First-principles data

BaSrLa2F10 (C2) | HISS+SOC | volume per atom 16 Å³ per atom
BeCdGeS4 (I-4) | DFT-LDA | volume per atom 20 Å³ per atom
La2Pd3 (Immm) | HSE06 hybrid DFT | volume per atom 23 Å³ per atom
Ga2SiSe (I-42d) | DFT-LDA | volume per atom 22 Å³ per atom
Sc3SiSe2 (Immm) | r2SCAN meta-GGA | volume per atom 21 Å³ per atom
C49-titanium disilicide | r2SCAN meta-GGA | volume per atom 14 Å³ per atom; vs expt.: TiSi2 (Fddd): volume = 14.14 Å³/atom (diffraction)
In3Ga2As5 (R3m), -1.5% biaxial strain in the (0001) plane | DFT-LDA | volume per atom 25 Å³ per atom
B4 zinc(II) oxide, uniaxial strain ∥ [1-100]: -1% | DFT (PBEsol) | volume per atom 12 Å³ per atom; vs expt.: unstrained ZnO (P63mc): volume = 11.90 Å³/atom (293 K, diffraction)
ordered Mg0.5Zn0.5O (Pmn21), (001) in-plane biaxial strain of -0.8% | rigid-ion Morse (force field) | volume per atom 12 Å³ per atom
Sc2InN3 (P-3m1), (0001) in-plane biaxial strain of -2.4% | r2SCAN meta-GGA | volume per atom 11 Å³ per atom
Na2BiInTe4 (P2/m) | HSE12s | volume per atom 32 Å³ per atom
Bi2AlGaO6 (Cm) | TM (remark: doubtful: the cell isn't fully relaxed) | volume per atom 12 Å³ per atom
alpha-lead(IV) oxide, uniaxial strain ∥ [100]: +0.5% | r2SCAN meta-GGA | volume per atom 14 Å³ per atom; vs expt.: unstrained PbO2 (Pbcn): volume = 13.49 Å³/atom (diffraction)
ordered MgS0.5Se0.5 (I-42d) | N12 | volume per atom 24 Å³ per atom
Ag2AuZn3 (R-3m) | MACE-MPA-0 (machine-learned potential) | volume per atom 17 Å³ per atom
Rb4AuI3 (Cmmm) | CHGNet 0.3.0 (machine-learned potential) | volume per atom 54 Å³ per atom